Compound & Space group & Case & Functional & Remark & Volume per atom [Å^3/atom] & observed \\
\hline
FeSe & P63/mmc & no spin & revPBE & - & 14.7 & FeSe (P63/mmc): volume = 17.06 Å³/atom (diffraction) \\
AgCuAu2Sn2 & Cmcm & +1.2% biaxial strain in the (001) plane & PET-OMat-S (machine-learned potential) & - & 20.1 & - \\
Mn6FePd & Pm-3 & - & DFT-PBE & not the ground state & 11.5 & - \\
Pb$_{2}$NbTiO$_{6}$ (lead niobium titanium oxide) & P4/mmm & +3.6% biaxial strain in the (110) plane & PET-OMat-S (machine-learned potential) & - & 13.8 & - \\
tetragonal perovskite TiBaO$_{3}$ & - & - & DFT-PBEsol & - & 12.7 & volume = 12.85 Å³/atom (diffraction) \\
ZrW$_{3}$Si$_{4}$ (zirconium tungsten silicide) & Pmm2 & - & PET-OMAD-S (machine-learned potential) & doubtful: it relaxed to a cell whose proportions differ from the given one's by over 8% & 15.5 & - \\
GdPd$_{2}$C$_{2}$ (gadolinium palladium carbide) & Fddd & - & PBE+U & - & 14.6 & - \\
Fe$_{4}$RhCo$_{3}$ intermetallic & P4/mmm & -3.6% biaxial strain in the (001) plane & DFT-PBEsol & - & 11.3 & - \\
SiC$_{4}$ & R3m & +2% biaxial strain in the (0001) plane & MEAM (force field) & - & 7.4 & - \\
MoSTe & F$\bar{4}$3m & - & PET-OMat-S (machine-learned potential) & - & 22.7 & - \\
YF$_{3}$ (yttrium fluoride) & Pnma & +1.5% biaxial strain in the (001) plane & DFT-PBE & - & 12.9 & unstrained YF3 (Pnma): volume = 11.96 Å³/atom (diffraction) \\
α-CrSr$_{2}$O$_{4}$ & I4/mmm & - & PET-OMat-S (machine-learned potential) & - & 13.5 & CrSr2O4 (Pna21): volume = 14.80 Å³/atom (diffraction) \\